Computed values

Within revTPSS, trigonal NbW$_2$C$_2$N (P3m1, no. 156) is found to have a N(E) within ~0.2 eV of E$_F$ of 0.202 states/eV per atom.

orthorhombic InGa$_2$N$_2$Sb (Imm2, no. 44) was studied in PET-OMat-S (machine-learned potential), where its G$_H$ equals 38.26 GPa, its aggregate Young's modulus Y (VRH) equals 98.48 GPa, its ν (Hill average) equals 0.287, its longitudinal acoustic velocity (polycrystalline average) equals 4.509 km s⁻¹, its speed of sound (shear waves, polycrystal) equals 2.466 km s⁻¹ and its θ$_D$ from the mean sound velocity equals 313.7 K.

Within SevenNet-0 (machine-learned potential), tetragonal yttrium oxychloride is found to have a formation energy from the elements of -3.11 eV per atom. Experiment gives it a formation enthalpy of -1005 kJ/mol (powder, 298 K, solution calorimetry in 4 N HCl).

Within SevenNet-l3i5 (machine-learned potential), hexagonal SnS$_2$ (tin disulfide) (P6$_2$22, no. 180) is found to have a volume per atom of 37.4 Å^3/atom.

Within AM05, trigonal Mn$_2$NCl (P3m1, no. 156) is found to have a formation energy from the elements of -0.48 eV per atom.

Within Stillinger-Weber (force field), a sheet of WSSe (+0.8% biaxial strain in its plane) (remark: without LO-TO splitting) is found to have an ω$_{max}$(Γ) of 483 1/cm.

trigonal FePtNi (P3m1, no. 156) (+2% biaxial strain in (0001), no Poisson relaxation) was studied in r²SCAN, where its magnetic moment equals 1.34 Bohr magnetons per atom.

Within PBE, trigonal TiSnS$_2$Se$_2$ (P3m1, no. 156) (with the lattice vectors of HfSnS$_2$Se$_2$) is found to have a hole effective mass (harmonic mean over directions) of 0.180 mₑ.

orthorhombic W$_3$MoSe$_6$Te$_2$ (Pmm2, no. 25) was studied in PBE+D3(BJ) (remark: without LO-TO splitting), where its ω$_{max}$(Γ) equals 331 1/cm.

triclinic CsTlAs$_2$F$_{12}$ (P$\bar{1}$, no. 2) ((001) plane strained biaxially by -3.6%) was studied in WC, where its electron effective mass equals 1.03 mₑ.

Within HSE06@PBE, a two-dimensional (2D) nanosheet of Sn$_3$PbO$_4$ (remark: doubtful) is found to have a conduction band minimum below the vacuum level of 2.42 eV.

Within PBE, Sr2Hg2CTe (P-6) (at 1.5 GPa) is found to have a relative volume variation of -3.760 %.

trigonal In$_2$NAs (P3m1, no. 156) was studied in CHGNet 0.3.0 (machine-learned potential) (remark: doubtful: it relaxed to a cell whose proportions differ from the given one's by over 8%), where its lowest optical phonon frequency at Γ (imaginary shown as negative) equals 27.17 1/cm.

Within PET-OMat-S (machine-learned potential), trigonal Si$_2$GeSn (P3m1, no. 156) is found to have a volume per atom of 24.7 Å^3/atom.

Within PBE, monoclinic Sn$_2$GeSi$_7$ (Cm, no. 8) ((010) plane strained biaxially by -1%) is found to have a hole effective mass (harmonic mean over directions) of 0.157 mₑ, an E$_{strained}$ − E$_{unstrained}$ of 2.451 meV/atom and an average in-plane normal stress (+ tensile, − compressive) of -1.656 GPa.

goethite (HFeO$_2$) ((010) plane strained biaxially by +3%) was studied in WC, where its magnetic moment equals 0.00 Bohr magnetons per atom.

Within PBEsol, rhombohedral InGa$_2$AlSe$_6$ (R3, no. 146) (+2.4% biaxial strain in (0001), no Poisson relaxation) is found to have a nearest-neighbor distance averaged over all atoms of 2.599 angstrom, a smallest first-neighbour distance of selenium of 2.577 angstrom and a largest Se–ligand distance in the first coordination shell of 2.827 angstrom.

Within PET-OMAD-S (machine-learned potential), tetragonal CaSrSn$_2$O$_6$ (P4/mmm, no. 123) (at p = 12 GPa) is found to have a lowest optical phonon frequency at Γ (imaginary shown as negative) of -226.4 1/cm.

cubic PbTaSbO$_6$ (F$\bar{4}$3m, no. 216) was studied in LAK, where its electron effective mass equals 0.35 mₑ.

L21 Ru$_2$HfSn was studied in LDA, where its volume per atom equals 15.8 Å^3/atom.

Within LDA, antifluorite potassium selenide is found to have a G$_H$ of 9.35 GPa, an aggregate Young's modulus Y (VRH) of 24.35 GPa, an elastic tensor component C$_{11}$ of 34.22 GPa, an elastic tensor component C$_{12}$ of 13.75 GPa and an elastic tensor component C$_{44}$ of 8.80 GPa.

AlB2-type scandium diboride (uniaxial strain ε = -1% along [1$\bar{1}$00]) was studied in r²SCAN, where its lowest optical phonon frequency at Γ (imaginary shown as negative) equals 418.7 1/cm.

rhombohedral InGa$_2$AlO$_6$ (R3, no. 146) (uniaxial strain ε = -2% along [11$\bar{2}$0]) was studied in PBEsol, where its volume per atom equals 10.0 Å^3/atom.

Within r²SCAN, monoclinic ScAlO$_3$ (scandium aluminate) (Cm, no. 8) (uniaxial strain ε = -0.8% along [100]) (remark: doubtful) is found to have an electron effective mass of 1.67 mₑ.